formula	symmetry	system	functional	remark	mean atomic volume [Å^3/atom]	experiment
Cu3Sn	P63/mmc	-	PBEsol	-	13.9	Cu3Sn (Cmcm): volume 14.29 Å³/atom (293 K, diffraction)
stannite-type Cu2CdSnS4	-	-	PET-OMat-S (machine-learned potential)	-	21.7	-
B-Ta2O5	C2/c	+1% biaxial strain in the (100) plane	r2SCAN	-	12.2	unstrained Ta2O5 (Pmmm): volume 12.73 Å³/atom (diffraction)
NaCl-type ErP	-	biaxial ε_∥ = +3.6%, (110) plane	PET-OMat-S (machine-learned potential)	not the ground state	23.2	-
ZrS3	P21/m, no. 11	-	rev-vdW-DF2	-	20.7	-
PbP2O6	P-31m, no. 162	under 7.5 GPa pressure	MACE-MPA-0 (machine-learned potential)	-	10.7	PbP2O6 (P21/c) at ambient pressure: volume 13.91 Å³/atom (diffraction)
TaVCo	P4/nbm, no. 125	-	PBEsol	-	13.7	-
C24H56BiI9N4	P-1	-1.5% uniaxial strain along [010]	r2SCAN	doubtful: the cell isn't fully relaxed	12.7	unstrained C24H56BiI9N4 (P-1): volume 12.49 Å³/atom (290 K, diffraction)
Cu7Cd	Fm-3m, no. 225	-	r2SCAN	-	12.6	-
chalcopyrite CuAlSe2	I-42d, no. 122	biaxial ε_∥ = +3%, (100) plane	MS-B86bl	-	22.4	unstrained CuAlSe2 (I-42d): volume 21.54 Å³/atom (diffraction)
Cd4BeSTe4	R3m, no. 160	-	r2SCAN	-	30.6	-
Cu4As6N12O	I-43m	at 12 GPa	PBEsol	-	11.8	-
LaIrSbO6	P-31m	-	PBEsol	-	13.9	-
Mg2SnSiN4	Aem2	-	HSE06	-	12.2	-
EuPtGe3	I4mm, no. 107	-	PET-OMat-S (machine-learned potential)	-	20.5	volume 20.05 Å³/atom (293 K, diffraction)
Cd3Y3AgCuZn	P-6	-	PET-OMat-S (machine-learned potential)	-	22.2	-
CdS	P3m1, no. 156	-	PBEsol	-	24.8	CdS (F-43m): volume 24.81 Å³/atom (diffraction)
W6IrRh	Pm-3, no. 200	-	HISS+SOC	-	15.3	-
Fe2IrRh3Pt3	Cm	+1.5% biaxial strain in the (010) plane	SevenNet-l3i5 (machine-learned potential)	not the ground state	14.4	-
Co3AgAl4	Im-3m, no. 229	-	MACE-MPA-0 (machine-learned potential)	-	12.8	-
In4Al2NAs5	P3m1	at 3 GPa	r2SCAN	-	23.3	-
Hf2AuAl	I4/mmm, no. 139	-	r2SCAN	-	18.6	-
C6H10Br2N2Pt	P21/c, no. 14	-	rVV10	-	11.7	volume 12.18 Å³/atom (190 K, diffraction)
MgTiF6	R-3, no. 148	-	r2SCAN	-	13.2	-
CdSbTe2Cl	C2/m, no. 12	-	SOGGA	-	29.7	-
WGeO4	Pnna, no. 52	-	PBEsol	-	13.0	-
LaFeSi	P4/nmm, no. 129	-	PBEsol	-	19.2	-
CuGaF4	P-43m, no. 215	under 4 GPa pressure	r2SCAN	doubtful	13.7	-
CaYIr2Ga	Imm2, no. 44	-	PBEsol	-	19.7	-
EuHCl	P4/nmm, no. 129	[110] axis strained uniaxially by +1%	PBEsol	-	17.4	-
Mg2Pb2SSe3	P3m1, no. 156	-	HSE06	-	31.2	-
RbKSc2Sb2O	I4mm	-	PBEsol	-	26.3	-